Crystal & Space group & Case & Method & Remark & Result & measured \\
\hline
ordered Sn0.75Ge0.25O & C2/m & - & HSE06@PBE & - & calculated band gap 2.46 eV & - \\
SnPbGeSi3N8 & Pm & +2% biaxial strain in the (001) plane & PBE & - & volume 13.2 Å³ per atom & - \\
PbO & - & freestanding sheet & HSE06 & - & ionization potential 5.17 eV & - \\
ordered PbCd1.5Zn0.5Se3 & P4/mmm & under 1 GPa pressure & optB88-vdW & - & density of states within about 0.4 eV of the Fermi level 0.192 states/eV per atom & - \\
ordered Ba0.5Sr0.5HfO3 & P4/mmm & -1% axial strain in the [110] direction & r2SCAN & doubtful & hole mass (harmonic mean over directions) 1.258 m_e & - \\
CuAl2 & P-3m1 & (0001)-plane biaxial strain: +2.4%, cell clamped out of plane & PBE & - & mean distance to the nearest neighbour 2.597 Å; shortest distance from Cu to its first shell of neighbours 2.597 Å; longest distance from Cu to its first shell of neighbours 2.928 Å & - \\
ordered Mg0.5Zn0.5O & P3m1 & (0001)-plane biaxial strain: +2.4%, cell clamped out of plane & PET-OMat-S+D3(BJ) (machine-learned potential) & - & lowest optical phonon at the zone centre (negative if imaginary) 136.3 cm⁻¹ & - \\
Ta5Cr3Al2C6 & P3m1 & +1.5% biaxial strain in the (0001) plane & PBE & doubtful & net magnetic moment 0.32 μB per atom & - \\
CuSr2Cl4I2 & I4/mmm & under 1.5 GPa pressure & rVV10 & - & density of states within about 0.2 eV of the Fermi level 0.374 states/eV per atom & - \\
Pd7Co2Nb2Zr & Pmmn & - & PBE & - & volume 15.2 Å³ per atom & - \\
ordered PtS0.2SeTe0.8 & P3m1 & - & PBE & doubtful: the average over energy may be far from the value at the Fermi level itself, and can even change the other way & density of states within about 0.4 eV of the Fermi level 0.316 states/eV per atom & - \\
BAs & P63/mmc & biaxial ε_∥ = -1%, (0001) plane & GFN1-xTB (tight binding) & - & volume 16.7 Å³ per atom & unstrained BAs (F-43m): volume = 13.63 Å³/atom (diffraction) \\